the Hubbard-I limit (on PBEsol, with multiplets scaled to measurement) predicts that YbNi2Sn (space group Fm-3m) has a valency of the f-element ion within the Hubbard-I approximation of 3 and an energy to transfer an electron from the valence band to the f shell (Hubbard-I) of 1.0 eV.

GGA-PBE gives ScAl3C3 (space group P63/mmc) a V/N of 11.7 Å³/atom. As measured, it has a volume of 11.68 Å³/atom (diffraction).

r²SCAN+rVV10 predicts that Bi2CuO4 (space group C2/c) has a calculated density of 8.59 g/cc, a decomposition energy (negative if stable) of 44 meV per atom and a cohesive energy of 4.12 eV atom⁻¹. As measured, Bi2CuO4 (kusachiite, P4/ncc) has a density of 8.64 g/cm³ (X-ray density).

r²SCAN+U gives chromium dioxide (space group I-42d, no. 122) a computed bandgap of 0.00 eV.

r²SCAN+rVV10 gives PuSBr (space group Pmmn, no. 59) a magnetic moment per atom of 0.00 μ_B/atom.

r²SCAN+D4 predicts that Te4I3Cl (space group P-1) has a V/N of 39.3 Å³/atom.

r²SCAN gives RbPuO4 (space group Pmmm, no. 47) a V/N of 18.4 Å³/atom.

PBEsol+DMFT at 600 K predicts that MnSe (space group P-43m) (double counting: following, kelvin: 600) has a magnetic-ion share of the DMFT DOS at the gap edge where that share is smaller (0 if gapless or if a wide band sets the gap) of 0.0 %.

HSE gives CaSnF6 (space group Cmcm, no. 63) a computed bandgap of 8.04 eV.

r²SCAN gives PbGeF6 (space group Fm-3m) a ΔHf of -2.64 eV atom⁻¹.

r²SCAN+U gives Li17Mn7SeO25 (space group C2, no. 5) a V/N of 8.3 Å³/atom.

r²SCAN predicts that TaW2B2C (space group Cmmm, no. 65) has a ΔHf of -0.45 eV atom⁻¹.